- AgMg in R-3m: AM05 volume 18.4 Å^3/atom [experiment: AgMg (Pm-3m): volume = 17.64 Å³/atom (diffraction)]
- hexagonal Y$_2$ZrN$_2$S$_2$ in P$\bar{6}$m2: vdW-DF-cx m$_h$* (harmonic average over directions) 0.234 m₀
- tetragonal AgScF$_4$ in P4/mmm, external pressure of 16 GPa: GGA-PBEsol volume 14.1 Å^3/atom
- tetragonal LaYAl$_2$O$_6$ in I$\bar{4}$2m: SevenNet-0 (machine-learned potential) enthalpy of formation -3.32 eV atom⁻¹
- trigonal PtSeTe in P3m1, external pressure of 3 GPa: optB88-vdW volume 22.8 Å^3/atom
- Sb$_2$SeS$_2$, 2D slab: HSE ionization potential (IP) 6.03 eV
- orthorhombic MgSnO$_2$ in Imma, external pressure of 8 GPa: PBE+D3(BJ) distance from magnesium to the furthest atom in its first coordination sphere 1.986 angstrom, volumetric change -13.90 %
- InAl3As4 in R3m, -1.6% biaxial strain in the (0001) plane: GGA-PBE m$_h$* (harmonic average over directions) 0.196 m₀, energy relative to the unstrained structure 5.677 meV/atom, mean in-plane stress (negative in compression) -2.315 GPa
- CdI2-type MgI$_2$: PBE+D3(BJ) lattice parameter a 4.121 angstrom, length of lattice vector c 6.826 angstrom, crystal density 4.600 g/cm^3, mean nearest-neighbour distance 2.911 angstrom, distance from iodine to the closest atom in its first coordination shell 2.911 angstrom, distance from iodine to the furthest atom in its first coordination sphere 2.911 angstrom [experiment: a = 4.15 Å (CdI2 type), density = 4.4 g/cm³]
- pre-perovskite PbTiO3 in I4/m, +2.25% biaxial strain in the (001) plane: PBE+U volume 16.1 Å^3/atom [experiment: unstrained PbTiO3 (I4/m): volume = 14.65 Å³/atom (293 K, diffraction)]
- hexagonal AgCu$_2$Al in P$\bar{6}$m2: PET-OMat-S (machine-learned potential) bulk modulus B 109 GPa
- monoclinic Mo$_3$Nb$_2$Cr$_3$N$_8$ in Pm: GGA-PBEsol (remark: not the ground state) volume 9.5 Å^3/atom
- orthorhombic ordered W$_{0.5}$Mo$_{0.5}$ in Cmmm: LDA crystal density 15.31 g/cm^3, mean nearest-neighbour distance 2.699 angstrom, lattice parameter a 3.118 angstrom, unit cell dimension b 4.406 angstrom, length of lattice vector c 4.418 angstrom, shortest interatomic distance involving W 2.699 angstrom
- orthorhombic ordered Sb$_{0.5}$PAs$_{0.5}$Ga in Imm2, (100)-plane biaxial strain: -2%: GGA-PBE volume 23.1 Å^3/atom
- trigonal ordered Ga$_{0.75}$Al$_{0.25}$N in P3m1, ε = +1.6% along [0001], all other strain components zero: PBEsol+D3 m$_h$* (harmonic average over directions) 0.488 m₀, energy relative to the unstrained structure 3.433 meV/atom, longitudinal stress in uniaxial tension (+) or compression (−) 6.172 GPa
- Ba6SiGeO10 in I-42m, +1% biaxial strain in the (110) plane: vdW-DF-C09 calculated VBM–CBM gap 3.20 eV